Calculated properties

compound, space group, case, theory, remark, total magnetic moment per atom [μB/atom], experimental value
VSn2S3Se3, "P3m1, trigonal", -, LDA, -, 0.11, -
FePtPdNi, "Pmmm, orthorhombic", ε_biax = +1.5% in the (010) plane, LDA, -, 1.13, -
Ca2HfRuO6, "P4/mmm, tetragonal", with the lattice vectors of Sr2HfRuO6, PBE, doubtful, 0.21, -
AgScV2O6, "P4/mmm, tetragonal", -, rSCAN, doubtful, 0.20, -
Cr2OsO6, "P42/mnm, tetragonal", -, r²SCAN, -, 0.00, -
tetrataenite (FeNi), -, -, PBEsol, -, 1.60, "FeNi (alloy, Fm-3m): saturation moment per atom = 1.64 μB (magnetic induction)"
V2WMoS8, "P-6m2, hexagonal", -, HSE06, -, 0.17, -
NiPt, "R-3m, rhombohedral", -, r²SCAN, -, 0.57, "Ni0.5Pt0.5 (alloy, Fm-3m): saturation moment per atom = 0.22 μB (average moment per atom)"
CoAl2O4 spinel, -, -, RPBE, not the ground state, 0.43, -
Eu2MgWO6, "Fm-3m, cubic", -, PBE+U, -, 1.40, -
ordered MnSe0.75Te0.25, "Pmm2, orthorhombic", uniaxially strained by -1.2% along [100], r²SCANh, -, 0.00, -
Cr3ZrCN3, "P3m1, trigonal", -, PBE, -, 0.11, -
La3GdO6, "P3m1, trigonal", -, PBE0, -, 0.70, -
CaMn2As2, P-3m1, -1% biaxial strain in the (0001) plane, PBEsol, -, 0.00, -
BaAgV2F11, "I4/m, tetragonal", -, PBE+U, -, 0.13, -
Fe2CoPd, "P4/mmm, tetragonal", -, PBEsol, -, 1.93, -
CsGaRe2O6, P4/mmm, -1% biaxial strain in the (001) plane, PBEsol, doubtful, 0.04, -
Na2CuF4, "P21/c, monoclinic", "[010] axis strained by +3%, remaining dimensions unchanged", PBE+D4, -, 0.14, -
BiNi6PO12, "F-43m, cubic", -, PBE+U, -, 0.50, -
GdZnPO, R-3m, -0.5% uniaxial strain along [1-100], PBE, -, 1.75, -
CrO, P42/mmc, -, r²SCAN, -, 0.00, -
K2OsCl4Br2, Imm2, at 1.5 GPa, PBEsol, -, 0.22, -
Co5Ag2Cu, "P3m1, trigonal", -, r²SCAN, -, 1.13, -
CoAl, "R-3m, rhombohedral", -, PBEsol, -, 0.30, -
MoVTe4, "P-6m2, hexagonal", ε_biax = +1.5% in the (0001) plane, rev-vdW-DF2, -, 0.14, -
MnMoN2, P63/mmc, -, revPBE, -, 0.58, -
NbTi2VS8, "P2/m, monoclinic", -, LDA, -, 0.07, -
CoVS2Br2, -, "ultrathin sheet, isotropic in-plane strain of +2.25%", LDA, -, 0.33, -
TiCo, "P4/nmm, tetragonal", -, rSCAN, -, 0.67, -
InCrBr3, "P21/c, monoclinic", ε_biax = -0.5% in the (001) plane, r²SCAN+rVV10, -, 0.80, -
Mn2AsBr, P3m1, -, TPSS, -, 0.00, -
VWN2Se2, P4/mmm, -, r²SCAN, -, 0.28, -